DFT results

1. YNi3Si2 (space group Imma, No. 74): r2SCAN mass per unit volume 6.47 g/cm³, formation energy ΔE_cp relative to the most competing phases 58 meV atom⁻¹, E_coh 5.28 eV/atom, DOS at E_F 0.51 per eV per atom
2. Sr3Ga2O6 (space group I4/mmm, No. 139): r2SCAN cell volume per atom 13.6 Å3/atom
3. (112) ZnInAlSe4 surface (space group I-4, No. 82): r2SCAN E_surf 0.59 J m⁻²
4. Cd2TeO5 (space group C2/c, No. 15): r²SCAN, harmonic r2SCAN wavenumber of the lowest Γ-point optical phonon (negative when imaginary) 43 cm-1, largest vibrational wavenumber at the Brillouin-zone centre (r2SCAN, LO shift omitted) 771 cm-1, r2SCAN minimum phonon frequency ω_min over cell-doubling modes (< 0 if imaginary) -21 cm-1, r2SCAN most negative phonon frequency (0 if no imaginary modes) -21 cm-1, maximum phonon frequency (r2SCAN) 773 cm-1
5. CaYCuAs2 (space group P63mc), (11-20) surface: r2SCAN E_surf 1.01 J m⁻²
6. δ-WN (space group P-6m2): r2SCAN bulk modulus B 402 GPa; vs lab value: bulk modulus 342 GPa (powder, hydrostatic volume compression)
7. (11-21) PrRh6Ge4 surface (space group P-6m2, No. 187): r2SCAN E_surf 1.75 J m⁻²
8. BiInO3 (space group Pna21): G0W0 with spin-orbit coupling calculated bandgap energy 4.01 eV
9. SrCuSF (space group P4/nmm): HSE06 magnetic moment per atom 0.00 Bohr magnetons per atom
10. Zr6Co23 (space group Fm-3m, No. 225): r2SCAN E_f -0.20 eV/atom
11. sinoite (disilicon dinitride oxide): r²SCAN+rVV10 shear modulus of elasticity 101 GPa, Young's modulus 239 GPa; vs lab value: shear modulus 100 GPa (ceramic, extrapolated to zero porosity, MgO additive, ultrasonic phase comparison), Young's modulus 220 GPa (ceramic, hot-pressed)
12. MgHgCd2S4 (space group I-42m), (102) surface: r2SCAN E_surf 0.46 J m⁻²